ErYGaCd [F-43m]; PET-OMat-S (machine-learned potential) (remark: without LO-TO splitting); highest-frequency Γ mode without LO–TO splitting 140 cm^-1
NbWAsP₃ [Cm]; PBEsol (remark: without LO-TO splitting); highest-frequency Γ mode without LO–TO splitting 416 cm^-1
ordered Ta₀.₅Nb₀.₅P [Imm2], +2% biaxial strain in the (100) plane; PET-OMat-S+D3(BJ) (machine-learned potential) (remark: without LO-TO splitting); highest-frequency Γ mode without LO–TO splitting 387 cm^-1
CaGaGeH [P3m1]; LDA (remark: without LO-TO splitting); highest-frequency Γ mode without LO–TO splitting 1240 cm^-1
Sn₅Ga₃ [R-3m]; SevenNet-0 (machine-learned potential) (remark: doubtful: it relaxed to a cell whose proportions differ from the given one's by over 8%; without LO-TO splitting); highest-frequency Γ mode without LO–TO splitting 111 cm^-1
Y2Sc2AlN5 [R3m]; SevenNet-l3i5 (machine-learned potential) (remark: without LO-TO splitting); highest-frequency Γ mode without LO–TO splitting 673 cm^-1
ordered Sn₁.₅Ge₀.₅C [P3m1]; PET-OMat-S (machine-learned potential) (remark: without LO-TO splitting); highest-frequency Γ mode without LO–TO splitting 531 cm^-1
YScTa₂O₈ [C2]; MACE-MPA-0 (machine-learned potential) (remark: without LO-TO splitting); highest-frequency Γ mode without LO–TO splitting 784 cm^-1
CdZnSeTe [P3m1]; PET-OMat-S (machine-learned potential) (remark: without LO-TO splitting); highest-frequency Γ mode without LO–TO splitting 171 cm^-1
Ti₃Si₃N₈ [P-6]; PBE (remark: without LO-TO splitting); highest-frequency Γ mode without LO–TO splitting 930 cm^-1
SrFI [P6₃/mmc]; PBEsol (remark: without LO-TO splitting); highest-frequency Γ mode without LO–TO splitting 261 cm^-1
ordered Mo₀.₅W₀.₅ [Cmmm], on the lattice of TiW; PET-MAD-S 1.6 (machine-learned potential) (remark: without LO-TO splitting); highest-frequency Γ mode without LO–TO splitting 219 cm^-1
MgTiO3 [P4mm]; SevenNet-0 (machine-learned potential) (remark: without LO-TO splitting); highest-frequency Γ mode without LO–TO splitting 828 cm^-1 [measured: MgTiO3 (R-3): highest zone-centre phonon 714 cm⁻¹ (powder, 293 K, Raman spectroscopy)]
Ba₂AlTaO₆ [P4/mmm]; PBE (remark: without LO-TO splitting); highest-frequency Γ mode without LO–TO splitting 675 cm^-1
SrZrN2 [R-3m], -2.4% biaxial strain in the (0001) plane; BLYP (remark: without LO-TO splitting); highest-frequency Γ mode without LO–TO splitting 594 cm^-1
GeSi₂O₆ [C2]; PBE (remark: without LO-TO splitting); highest-frequency Γ mode without LO–TO splitting 1084 cm^-1